DFT results

PBE+D3(BJ) predicts that Al8Te3Se3S2 (space group Pm) has a crystallographic density D_x of 3.587 g/cm³, an average nearest-neighbor distance of 2.447 angstrom, a lattice constant a of 6.569 angstrom, a b-axis length of 3.821 angstrom, a c-axis lattice parameter of 16.61 angstrom and a conventional unit cell angle β of 92.00 deg.
DFT-PBEsol predicts that PbTi2ZrO6 (space group I-42m) has a crystallographic density D_x of 7.120 g/cm³, an average nearest-neighbor distance of 2.073 angstrom, a lattice constant a of 5.377 angstrom, a c-axis lattice parameter of 7.908 angstrom and a Ti-site bond length averaged over the 6 nearest neighbours of 1.998 angstrom.
DFT-PBE predicts that trigonal LiNaS₂ (space group P3m1, no. 156) (P3m1 order with 75% unlike pairs) has a crystallographic density D_x of 1.968 g/cm³, an average nearest-neighbor distance of 2.460 angstrom, a lattice constant a of 4.227 angstrom and a c-axis lattice parameter of 20.52 angstrom.
DFT-r2SCAN gives trigonal Zn₃HgTe₄ (space group P3m1, no. 156) a crystallographic density D_x of 6.226 g/cm³, an average nearest-neighbor distance of 2.672 angstrom, a lattice constant a of 4.388 angstrom, a c-axis lattice parameter of 14.51 angstrom and a Te-site bond length averaged over the 4 nearest neighbours of 2.701 angstrom.
DFT-PBE gives cubic Co₃VN (space group Pm3̄m, no. 221) (+1% biaxial strain in the (001) plane) a crystallographic density D_x of 7.512 g/cm³, an average nearest-neighbor distance of 2.034 angstrom, a shortest bond length from N to its first coordination sphere of 1.863 angstrom, a longest N bond length in the first coordination shell of 1.893 angstrom and an ε_zz (z normal to the (001) plane) of -0.640 %.
DFT-PBE predicts that Cu3Au-type Ni₃Pt has a crystallographic density D_x of 12.62 g/cm³, an average nearest-neighbor distance of 2.585 angstrom, a lattice constant a of 3.655 angstrom and a Pt-site bond length averaged over the 12 nearest neighbours of 2.585 angstrom. In experiments on it, a = 3.646 Å (295 K).
DFT-PBE predicts that monoclinic Ta₂LuLaS₈ (space group Cm, no. 8) has a crystallographic density D_x of 5.375 g/cm³, an average nearest-neighbor distance of 2.445 angstrom, a lattice constant a of 18.15 angstrom, a b-axis length of 4.773 angstrom, a c-axis lattice parameter of 6.651 angstrom and a conventional unit cell angle β of 90.80 deg.
DFT-PBE gives trigonal Hg₂SeTe (space group P3m1, no. 156) a crystallographic density D_x of 7.438 g/cm³, an average nearest-neighbor distance of 2.759 angstrom, a lattice constant a of 4.573 angstrom, a c-axis lattice parameter of 7.494 angstrom and a Hg-site bond length averaged over the 4 nearest neighbours of 2.805 angstrom.
PBE+D3(BJ) gives AuInNF (space group R3m) a crystallographic density D_x of 9.311 g/cm³, an average nearest-neighbor distance of 2.308 angstrom, a lattice constant a of 3.341 angstrom, a c-axis lattice parameter of 19.08 angstrom and an Au-site bond length averaged over the 3 nearest neighbours of 2.535 angstrom.
DFT-PBE gives cubic In₂Sn (space group Fm3̄m, no. 225) a crystallographic density D_x of 6.029 g/cm³, an average nearest-neighbor distance of 3.147 angstrom, a lattice constant a of 7.267 angstrom and a Sn-site bond length averaged over the 8 nearest neighbours of 3.147 angstrom.
rev-vdW-DF2 gives trigonal Ge₂SbAlTe₅ (space group P3m1, no. 156) (P3m1 order with 30% unlike pairs) a crystallographic density D_x of 6.013 g/cm³, an average nearest-neighbor distance of 2.905 angstrom, a lattice constant a of 4.173 angstrom and a c-axis lattice parameter of 34.13 angstrom.
DFT-PBEsol predicts that C15 Pd₂Ca has a crystallographic density D_x of 7.631 g/cm³, an average nearest-neighbor distance of 2.844 angstrom, a lattice constant a of 7.608 angstrom and a Ca-site bond length averaged over the 16 nearest neighbours of 3.189 angstrom. When it is measured, a = 7.652 Å (C15).
rev-vdW-DF2 gives trigonal GeSi₇C₄ (space group P3m1, no. 156) a crystallographic density D_x of 3.379 g/cm³, an average nearest-neighbor distance of 1.977 angstrom, a lattice constant a of 3.218 angstrom, a c-axis lattice parameter of 17.38 angstrom and a mean first-shell distance ⟨R⟩ for the Ge site of 2.328 angstrom.
DFT-PBEsol predicts that Mo6PtAl (space group Pm-3) (+0.8% biaxial strain in the (110) plane) has a crystallographic density D_x of 10.87 g/cm³, an average nearest-neighbor distance of 2.518 angstrom, a shortest bond length from Al to its first coordination sphere of 2.743 angstrom, a longest Al bond length in the first coordination shell of 2.772 angstrom and an ε_zz (z normal to the (110) plane) of -0.667 %.
DFT-PBE gives trigonal InBAsSb (space group P3m1, no. 156) a crystallographic density D_x of 5.643 g/cm³, an average nearest-neighbor distance of 2.305 angstrom, a lattice constant a of 4.003 angstrom, a c-axis lattice parameter of 6.834 angstrom and a B-site bond length averaged over the 4 nearest neighbours of 2.343 angstrom.
DFT-PBEsol gives cubic TiSnO₄ (space group F4̄3m, no. 216) a crystallographic density D_x of 2.402 g/cm³, a lattice constant a of 8.607 angstrom and a Sn-site bond length averaged over the 4 nearest neighbours of 1.930 angstrom.
DFT-PBE gives tetragonal TiNbSr₂O₆ (space group P4/mmm, no. 123) a crystallographic density D_x of 5.322 g/cm³, an average nearest-neighbor distance of 2.149 angstrom, a lattice constant a of 4.007 angstrom, a c-axis lattice parameter of 8.007 angstrom and a Nb-site bond length averaged over the 6 nearest neighbours of 2.006 angstrom.
DFT-r2SCAN gives CuAl2-type In₂Ag (-0.8% biaxial strain in the (001) plane) a crystallographic density D_x of 8.380 g/cm³ and an average nearest-neighbor distance of 2.929 angstrom.
DFT-PBE gives GaAlN2 (space group P3m1) a crystallographic density D_x of 4.621 g/cm³, an average nearest-neighbor distance of 1.922 angstrom, a lattice constant a of 3.172 angstrom, a c-axis lattice parameter of 5.143 angstrom and a shortest interatomic distance involving Ga of 1.951 angstrom.
DFT-PBE gives rutile-type zirconium dioxide a crystallographic density D_x of 5.259 g/cm³, an average nearest-neighbor distance of 2.110 angstrom, a lattice constant a of 4.889 angstrom, a c-axis lattice parameter of 3.256 angstrom and a shortest interatomic distance involving Zr of 2.110 angstrom. Experiment gives ZrO2 (baddeleyite, P21/c) a density of 5.7 g/cm³ (specific gravity).
DFT-PBEsol gives Heusler SnFeCo₂ (space group Fm3̄m, no. 225) a crystallographic density D_x of 9.438 g/cm³, an average nearest-neighbor distance of 2.556 angstrom, a lattice constant a of 5.904 angstrom and a Co-site bond length averaged over the 8 nearest neighbours of 2.556 angstrom.
DFT-r2SCAN predicts that monoclinic V₆CN₅ (space group P2/m, no. 10) has a crystallographic density D_x of 6.161 g/cm³, an average nearest-neighbor distance of 2.033 angstrom, a lattice constant a of 5.032 angstrom, a b-axis length of 2.909 angstrom, a c-axis lattice parameter of 7.138 angstrom and a conventional unit cell angle β of 90.08 deg.
DFT-PBE gives cubic RhW (space group Pm3̄m, no. 221) a crystallographic density D_x of 15.47 g/cm³, an average nearest-neighbor distance of 2.714 angstrom, a lattice constant a of 3.134 angstrom and a Rh-site bond length averaged over the 8 nearest neighbours of 2.714 angstrom.
DFT-PBEsol gives Ge4TiSnO8 (space group P2/m) a crystallographic density D_x of 4.957 g/cm³, an average nearest-neighbor distance of 1.977 angstrom, a lattice constant a of 7.296 angstrom, a b-axis length of 3.036 angstrom, a c-axis lattice parameter of 8.849 angstrom and a conventional unit cell angle β of 90.49 deg.
DFT-PBEsol predicts that L12 Ni₃Ga has a crystallographic density D_x of 9.223 g/cm³, an average nearest-neighbor distance of 2.501 angstrom, a lattice constant a of 3.537 angstrom and a Ga-site bond length averaged over the 12 nearest neighbours of 2.501 angstrom. As measured, it has a = 3.585 Å (AuCu3 type).
DFT-PBEsol predicts that Sb2Ga2PAs3 (space group R3m) has a crystallographic density D_x of 5.044 g/cm³, an average nearest-neighbor distance of 2.528 angstrom, a lattice constant a of 3.942 angstrom, a c-axis lattice parameter of 46.86 angstrom and a Sb-site bond length averaged over the 4 nearest neighbours of 2.776 angstrom.
rev-vdW-DF2 predicts that hexagonal AlBNP (space group P6̄m2, no. 187) has a crystallographic density D_x of 2.199 g/cm³, an average nearest-neighbor distance of 2.077 angstrom, a lattice constant a of 3.597 angstrom, a c-axis lattice parameter of 5.579 angstrom and an Al-site bond length averaged over the 3 nearest neighbours of 2.077 angstrom.
DFT-PBEsol gives tetragonal SnTiCa₂O₆ (space group P4/mmm, no. 123) a crystallographic density D_x of 4.671 g/cm³, an average nearest-neighbor distance of 2.092 angstrom, a lattice constant a of 3.940 angstrom, a c-axis lattice parameter of 7.846 angstrom and a Ca-site bond length averaged over the 12 nearest neighbours of 2.783 angstrom.
rev-vdW-DF2 gives trigonal TaMoTe₄ (space group P3̄m1, no. 164) a crystallographic density D_x of 8.343 g/cm³, an average nearest-neighbor distance of 2.768 angstrom, a lattice constant a of 3.604 angstrom, a c-axis lattice parameter of 27.87 angstrom and a Ta-site bond length averaged over the 6 nearest neighbours of 2.792 angstrom.
DFT-PBEsol gives hexagonal CrMg₂B₆ (space group P6/mmm, no. 191) a crystallographic density D_x of 3.477 g/cm³, an average nearest-neighbor distance of 1.954 angstrom, a lattice constant a of 3.003 angstrom, a c-axis lattice parameter of 10.12 angstrom and a Cr-site bond length averaged over the 12 nearest neighbours of 2.281 angstrom.
PBE+D3(BJ) predicts that monoclinic InPS₂Te₂ (space group C2, no. 5) has a crystallographic density D_x of 4.394 g/cm³, an average nearest-neighbor distance of 2.307 angstrom, a lattice constant a of 8.576 angstrom, a c-axis lattice parameter of 5.732 angstrom, a conventional unit cell angle β of 131.3 deg and an In-site bond length averaged over the 2 nearest neighbours of 2.584 angstrom.
DFT-r2SCAN gives Sr2ZrSnO6 (space group I4/m) a crystallographic density D_x of 5.855 g/cm³, an average nearest-neighbor distance of 2.174 angstrom, a lattice constant a of 5.742 angstrom, a c-axis lattice parameter of 8.277 angstrom and a Sr-site bond length averaged over the 12 nearest neighbours of 2.900 angstrom.